Task: estimate the PBE+D3(BJ) result for monoclinic VSnS₄ [C2/m, no. 12].
Answer: mean atomic volume 20 Å³ per atom

Task: estimate the DFT-PBEsol result for RuNiSi2 [P21].
Answer: mean atomic volume 12 Å³ per atom

Task: estimate the SevenNet-0 (machine-learned potential) result for cubic Cs₄Sn₃PbF₁₂ [Im-3m, no. 229].
Answer: mean atomic volume 23 Å³ per atom

Task: estimate the rev-vdW-DF2 result for GeBiSbTe4 [R3m].
Answer: mean atomic volume 32 Å³ per atom

Q: What does DFT-PBE give for orthorhombic PdIn₄ [Ccce, no. 68]?
A: The mean atomic volume is 25 Å³ per atom.

Task: estimate the DFT-PBEsol result for hexagonal Ge₃C [P-6m2, no. 187].
Answer: mean atomic volume 17 Å³ per atom

Q: What does PET-MAD-S 1.6 (machine-learned potential) give for tetragonal W₂Ga₅ [P4/mbm, no. 127]?
A: The mean atomic volume is 16 Å³ per atom.

Q: What does PET-MAD-S 1.6+D3(BJ) (machine-learned potential) give for tetragonal ordered Rb₂Se₀.₅S₀.₅ [P4/mmm, no. 123]?
A: The mean atomic volume is 40 Å³ per atom.

Q: What does DFT-PBE give for cubic WAl₁₂ [Im-3, no. 204]?
A: The mean atomic volume is 17 Å³ per atom.

Task: estimate the SevenNet-l3i5 (machine-learned potential) result for rhombohedral PtTe [R-3m, no. 166].
Answer: mean atomic volume 24 Å³ per atom
When PtTe (R-3m) is measured, the volume is 22.65 Å³/atom (diffraction).

Task: estimate the DFT-PBEsol result for cubic NaPtInPb [F-43m, no. 216].
Answer: mean atomic volume 20 Å³ per atom

Q: What does PET-OMAD-S (machine-learned potential) give for 2H-SiC [P63mc]?
A: The mean atomic volume is 10 Å³ per atom.
Experiment gives it a volume of 10.34 Å³/atom (diffraction).

Q: What does DFT-PBE give for rhombohedral In₄GaAs₂Sb₃ [R3m, no. 160]?
A: The mean atomic volume is 33 Å³ per atom.

Q: What does rigid-ion Morse (force field) give for orthorhombic BaSrZrTiO₆ [Pmmm, no. 47]?
A: The mean atomic volume is 13 Å³ per atom.

Task: estimate the rVV10 result for 2H-tungsten ditelluride.
Answer: mean atomic volume 27 Å³ per atom

Q: What does MACE-MPA-0 (machine-learned potential) give for orthorhombic WVO₄ [Cmmm, no. 65] (remark: doubtful: it relaxed to a cell whose proportions differ from the given one's by over 8%)?
A: The mean atomic volume is 12 Å³ per atom.